Calculated properties

Crystal & Symmetry & Case & experiment & Functional & Remark & ΔEf [eV per atom] \\
\hline
Al4C2.625Si0.375 & R-3m, No. 166 & randomly mixed alloy & - & r2SCAN & The cell didn't keep the structure that is given, since its atoms lie 0.31 Å (rms) from their sites, so its values are those of a distorted form & -0.06 \\
MgxZn1−xSiN2 (x = 0.375) & Pna21, No. 33 & randomly mixed alloy & - & r2SCAN & - & -1.12 \\
CdSe0.932O0.068 & P63mc & random alloy & - & r2SCAN+rVV10 & - & -0.74 \\
BaSrCuSi & R3m & - & - & r2SCAN+rVV10 & - & -0.33 \\
InSbS3 & Pnma & - & - & r2SCAN+rVV10 & - & -0.56 \\
ZnSixGe1−xN2 (x = 0.625) & Pna21, No. 33 & randomly mixed alloy & - & r2SCAN & - & -0.72 \\
InScO3 & Ia-3, No. 206 & randomly mixed alloy & - & r2SCAN & - & -2.83 \\
orthorhombic YZr3N4 & Cmmm, No. 65 & - & - & r2SCAN & - & -1.94 \\
orthorhombic KSc2F7 & Cmmm, No. 65 & - & - & r2SCAN & - & -4.06 \\
monoclinic Rh2Al9 & P21/c, No. 14 & - & - & r2SCAN & - & -0.52 \\
β-molybdic anhydride & P21/c, No. 14 & - & MoO3 (Pnma): formation enthalpy = -745.3 kJ/mol, or -1.931 eV/atom (298 K, Kubaschewski thermochemical tables) & r2SCAN & - & -2.07 \\
NiSi1−xGex (x = 0.5) & Pnma, No. 62 & randomly mixed alloy & - & r2SCAN & - & -0.36 \\
tetragonal CaCoP & P4/nmm, No. 129 & - & - & r2SCAN+rVV10 & - & -0.83 \\
MoS1.744O0.256 & R3m & random alloy & - & r2SCAN+rVV10 & - & -1.10 \\
monoclinic MnTaS4 & C2/m, No. 12 & - & - & r2SCAN+rVV10 & - & -0.99 \\
tetragonal VSbO4 (vanadium antimonate) & I41md, No. 109 & - & - & r2SCAN & - & -2.08 \\